Simulation summary

In2Al4N5As (P3m1), on the lattice of Ga2Al4N5As by DFT-HSE06 → computed VBM–CBM gap 0.00 eV
orthorhombic FeNi4Pt (Cmmm) by EAM (force field) → shear modulus (VRH average) 65.25 GPa, Hill Young's modulus E_H 175.5 GPa, VRH Poisson's ratio 0.345, polycrystalline P-wave velocity 4.816 km s⁻¹, shear sound speed (polycrystalline) 2.342 km s⁻¹, elastic Debye temperature θ_D 349.1 K
Cu2ZnSiS4 (Pc), -1.5% uniaxial strain along [100] by revPBE0 → computed smallest direct gap 3.924 eV; vs expt.: unstrained Cu2ZnSiS4 (wurtz-stannite, Pmn21): smallest direct gap 3.39 eV (single crystal, E perpendicular to c, extrapolated to 0 K, piezoreflectance)
monoclinic As6BIn5 (Pm), +1% (001) biaxial strain by DFT-r2SCAN → longest In bond length in the first coordination shell 2.781 Å, (001) out-of-plane strain -0.539 %
rock salt HfN, +1.2% axial strain in the [111] direction by DFT-HSE06 → DOS near E_F (about ±0.2 eV) 0.265 states/eV per atom, Fermi-surface average of v_F 12.28 10⁵ m/s, total energy per atom referenced to zero strain 1.826 meV/atom, uniaxial stress (+ tensile, − compressive) 4.093 GPa
trigonal HfN3NbZr (P3m1), same cell size and shape as HfTiNbN3 by WC → DOS near E_F (about ±0.2 eV) 0.315 states/eV per atom
triclinic AgCu3Hf2S4Se2 (P1) by PET-OMat-S (machine-learned potential) → ΔE_f -0.69 eV/atom
rhombohedral AgPt2Rh4Ru (R-3m) by GAM → magnetic moment 0.68 Bohr magnetons per atom
monoclinic Cd4Cs2KP4Rb (C2/m), +2% (010) biaxial strain by MS0 → computed VBM–CBM gap 0.49 eV
cubic NiYZn4 (F-43m) by WC → ΔE_f -0.20 eV/atom
zinc blende SeZn, R3m symmetry prior to optimization by rSCAN (remark: doubtful: it includes the strain energy of another functional's geometry) → E − E_rocksalt -334.6 meV/atom
triclinic Al2N4SnZn (P1) by DFT-HSE06 → computed VBM–CBM gap 1.92 eV
orthorhombic C26H18N4Ni (Cmc21), at 3 GPa by DFT (LDA) → volume 7.6 Å³/atom; vs expt.: C26H18N4Ni (Cmc21) at ambient pressure: volume 9.38 Å³/atom (150 K, diffraction)
monoclinic MoNbSe6W (Cm) by HSE12 → computed VBM–CBM gap 0.00 eV
orthorhombic Ag5Pt3 (Cmmm) by r2SCAN+SOC → DOS near E_F (about ±0.2 eV) 0.478 states/eV per atom
cubic Kr (Fm-3m) by r2SCAN+D3(BJ) → volume 46.3 Å³/atom
rhombohedral O3PbSn (R-3) by DFT-PBEsol → computed smallest direct gap 3.201 eV; vs expt.: O3PbSn (Fd-3m): band gap 2.8 eV (powder, UV-vis diffuse reflectance)
Cd2Be3Te5 (I-4m2) by DFT-PBEsol (remark: without LO-TO splitting) → highest optical phonon frequency at Γ 483 cm⁻¹
cubic Be5Fe (F-43m), magnetic ordering: ferromagnetic by DFT-PBEsol → DOS near E_F (about ±0.4 eV) 0.555 states/eV per atom, spin polarization near the Fermi level -49.88 %, maximum local spin moment 1.281 μ_B
tetragonal AlKSe2 (I4/mcm), -1.2% (001) biaxial strain by DFT-HSE06 → onset of the high-absorption region (α ≥ 10/μm) 4.721 eV, spectral reflectance at 589 nm 14.27 %, RI at 589 nm 2.214, extinction coefficient k at 589 nm 0.000, RI at 193 nm 2.547, extinction coefficient k at 193 nm 1.544
CoRh2S4 (Fd-3m) by DFT (LDA) → DOS near E_F (about ±0.4 eV) 0.564 states/eV per atom
orthorhombic CsF10P2Rb3 (Pmm2) by DFT-PBEsol (remark: without LO-TO splitting) → highest optical phonon frequency at Γ 713 cm⁻¹
MgLa2ZrO6 (R-3), +0.5% biaxial strain in the (0001) plane by DFT-HSE06 → computed smallest direct gap 6.077 eV, median photon energy of the optical transitions 10.24 eV, total energy per atom referenced to zero strain 0.607 meV/atom, average in-plane stress (tensile positive) 1.778 GPa
tetragonal CaCu6Ga2 (P4/mmm), same cell size and shape as CaCu6Si2 by DFT-HSE06 → DOS near E_F (about ±0.2 eV) 0.292 states/eV per atom
tetragonal Co4Ga3Ni (P4/mmm) by DFT-PBEsol → ΔE_f -0.21 eV/atom
hexagonal SSeSnZn (P63mc), +0.5% (0001) biaxial strain by MS-PBEl → orientationally averaged effective hole mass (harmonic average) 0.628 m_0
Mn2As2O7 (C2/m), spins alternating (100) planes by optPBE-vdW → maximum local spin moment 4.462 μ_B
monoclinic ordered GaTe0.25Se0.75 (Cm) by SCAN+rVV10 (remark: doubtful: it includes the strain energy of another functional's geometry) → ΔE_f -0.52 eV/atom
tetragonal PV2 (I4/mcm) by DFT-r2SCAN → volumetric mass density 5.919 g/cc, average nearest-neighbour interatomic distance 2.408 Å, lattice parameter a 5.569 Å, lattice parameter c 4.807 Å, average nearest-neighbor distance at the 10-coordinate P site 2.409 Å
cubic Ga12Nb (Im-3) by PET-OMat-S (machine-learned potential) → polycrystalline P-wave velocity 3.590 km s⁻¹, shear sound speed (polycrystalline) 1.575 km s⁻¹, elastic Debye temperature θ_D 202.1 K
triclinic C4H5N3O5 (P-1), at 2 GPa by DFT (LDA) → computed VBM–CBM gap 2.44 eV
trigonal ordered Mg0.5Hg0.5S (P3m1) by DFT-PBEsol → elastic stiffness constant C13 42.37 GPa, elastic stiffness constant C33 88.24 GPa, elastic stiffness constant C44 13.69 GPa, VRH Poisson's ratio 0.374, polycrystalline P-wave velocity 3.992 km s⁻¹, shear sound speed (polycrystalline) 1.792 km s⁻¹